* LaPtAs (P63/mmc): r2SCAN+rVV10 volume per atom 22.2 Å3/atom
* Cs₆Tl₂Pb₃Sn₄ intermetallic (P1, no. 1), NSP calculation: r2SCAN volume per atom 51.3 Å3/atom
* Na₂BeSiO₄ (I4̄, no. 82): r2SCANh volume per atom 10.4 Å3/atom; vs measured: Na2BeSiO4 (Pca21): volume = 10.51 Å³/atom (diffraction)
* KMn4Sb2As (P4/mmm): PBE volume per atom 23.4 Å3/atom
* sodium lithium fluoride (NaLiF₂) (Fd3̄m, no. 227): r2SCAN volume per atom 10.0 Å3/atom
* MgBe₅SiC₄ (P4̄2m, no. 111): r2SCAN volume per atom 8.4 Å3/atom
* BaFeO(BO₃) (P6̄, no. 174): r2SCAN volume per atom 13.2 Å3/atom
* Zr3Cd (P4/mmm): r2SCAN+rVV10 volume per atom 22.3 Å3/atom
* strontium cadmium bromide (Sr₃CdBr₈) (R3̄m, no. 166): vdW-DF3-opt2 volume per atom 34.1 Å3/atom
* AuAtO2 (C2/m): r2SCAN+D4 volume per atom 18.4 Å3/atom
* calcium bismuth manganese oxide (CaBiMn₂O₆) (P2₁/m, no. 11): r2SCAN volume per atom 11.1 Å3/atom
* Ba₂Zn₂Sb₃As (I4mm, no. 107): r2SCAN+rVV10 volume per atom 28.3 Å3/atom